HfTi3V8N4 (I4mm) was studied in DFT-r2SCAN, where its cell volume per atom equals 12.0 Å3/atom. Within DFT-r2SCAN, CoNi2Al8 (P-1) is found to have a cell volume per atom of 14.9 Å3/atom. Within WC, Sc2SbPO6 (R3m) is found to have a cell volume per atom of 14.3 Å3/atom. Nb2Mo2CN3 (P3m1) (at 1.5 GPa) was studied in DFT-PBEsol, where its cell volume per atom equals 10.3 Å3/atom. yttrium diselenide (P4/nmm) was studied in r2SCAN-L, where its cell volume per atom equals 22.9 Å3/atom. Within DFT-HSE06, ZnY2Pd3 (P4/mmm) is found to have a cell volume per atom of 19.2 Å3/atom. Within DFT-r2SCAN, MgHgS2 (Cm) (-2% biaxial strain in the (001) plane) is found to have a cell volume per atom of 23.9 Å3/atom. CSi7 (P-4m2) (-1.5% [110] uniaxial strain) was studied in MACE-MPA-0 (machine-learned potential), where its cell volume per atom equals 17.4 Å3/atom. SnBi2PbO6 (R3) was studied in MACE-MPA-0 (machine-learned potential), where its cell volume per atom equals 16.7 Å3/atom. Pt2Al3 (P6_3/mmc) (external pressure of 9 GPa) was studied in DFT-PBEsol, where its cell volume per atom equals 16.0 Å3/atom. In the lab, CuTe (Pmmn) shows a volume of 22.45 Å³/atom (diffraction). Within r2SCAN+rVV10, cupric telluride (P4/nmm) is found to have a cell volume per atom of 22.7 Å3/atom. YVIr2Sb2 (Pmn21) was studied in PET-MAD-S 1.6 (machine-learned potential), where its cell volume per atom equals 21.0 Å3/atom.